First-principles data

Task: estimate the r2SCAN+rVV10 result for C3H6AgClN4 [Pnma, no. 62].
Answer: slope of E_g versus pressure -78.7 meV/GPa, calculated band gap volume deformation potential 1.36 eV, calculated direct band gap deformation potential ∂E_g,dir/∂ln V 0.88 eV and inverse volume compressibility 17.3 GPa

Q: What does r2SCAN+rVV10 give for BaLaAgTe3 [P21/m]?
A: The slope of E_g versus pressure is -54.6 meV/GPa, the calculated band gap volume deformation potential is 1.86 eV, the calculated direct band gap deformation potential ∂E_g,dir/∂ln V is 1.13 eV and the inverse volume compressibility is 34.1 GPa.

Experimentally, Ag3AuTe2 (I4132) has a bulk modulus of 52 GPa (cubic petzite, powder, high-pressure XRD).
Q: What does DFT (r2SCAN) give for Ag3AuTe2 [I4132, no. 214]?
A: The slope of E_g versus pressure is -40.0 meV/GPa, the calculated band gap volume deformation potential is 1.84 eV, the calculated direct band gap deformation potential ∂E_g,dir/∂ln V is 0.32 eV and the inverse volume compressibility is 46.0 GPa.

Q: What does DFT (r2SCAN) give for NaCdVO4 [Cmcm, no. 63]?
A: The slope of E_g versus pressure is 10.8 meV/GPa, the calculated band gap volume deformation potential is -0.98 eV, the calculated direct band gap deformation potential ∂E_g,dir/∂ln V is -0.98 eV and the inverse volume compressibility is 90.8 GPa.

Task: estimate the DFT (r2SCAN) result for CuPSe3 [P42/mnm, no. 136].
Answer: slope of E_g versus pressure -62.9 meV/GPa, calculated band gap volume deformation potential 1.41 eV and inverse volume compressibility 22.3 GPa

Task: estimate the DFT (r2SCAN) result for CsS2O4 [P21/c, no. 14].
Answer: slope of E_g versus pressure 54.9 meV/GPa, calculated band gap volume deformation potential -0.72 eV, calculated direct band gap deformation potential ∂E_g,dir/∂ln V -0.71 eV and inverse volume compressibility 13.2 GPa

Task: estimate the r2SCAN+rVV10 result for C30H22Co2N4O10 [P-1, no. 2].
Answer: slope of E_g versus pressure -48.8 meV/GPa, calculated band gap volume deformation potential 1.01 eV, calculated direct band gap deformation potential ∂E_g,dir/∂ln V 0.99 eV, fractional change in magnetic moment per fractional change in volume 0.00 and inverse volume compressibility 20.6 GPa

Q: What does DFT (r2SCAN) give for RbLiO [Pnma, no. 62]?
A: The slope of E_g versus pressure is 139 meV/GPa, the calculated band gap volume deformation potential is -4.63 eV, the calculated direct band gap deformation potential ∂E_g,dir/∂ln V is -4.96 eV and the inverse volume compressibility is 33.2 GPa.

Task: estimate the DFT (r2SCAN) result for Pb3(IO3)2Cl4 [C2/c, no. 15].
Answer: slope of E_g versus pressure -98.6 meV/GPa, calculated band gap volume deformation potential 2.78 eV, calculated direct band gap deformation potential ∂E_g,dir/∂ln V 2.83 eV and inverse volume compressibility 28.2 GPa

Q: What does DFT (r2SCAN) give for Ba(SCN)Cl [P21/m]?
A: The slope of E_g versus pressure is -75.9 meV/GPa, the calculated band gap volume deformation potential is 2.09 eV, the calculated direct band gap deformation potential ∂E_g,dir/∂ln V is 0.93 eV and the inverse volume compressibility is 27.5 GPa.

Task: estimate the r2SCAN+rVV10 result for BiInSe3 [Cmc21].
Answer: slope of E_g versus pressure -177 meV/GPa, calculated band gap volume deformation potential 4.34 eV and inverse volume compressibility 24.6 GPa

Q: What does r2SCAN+U give for K2Mn(SO4)2·2H2O [P-1]?
A: The slope of E_g versus pressure is 22.9 meV/GPa, the calculated band gap volume deformation potential is -0.81 eV, the calculated direct band gap deformation potential ∂E_g,dir/∂ln V is -2.34 eV, the fractional change in magnetic moment per fractional change in volume is 0.01 and the inverse volume compressibility is 35.2 GPa.